Cu2C6N5H4Br (Cc): theory against experiment

Volume. In the lab it is 11.77 Å³/atom (293 K, diffraction). Calculations give 11.18 Å³/atom with r2SCAN+rVV10.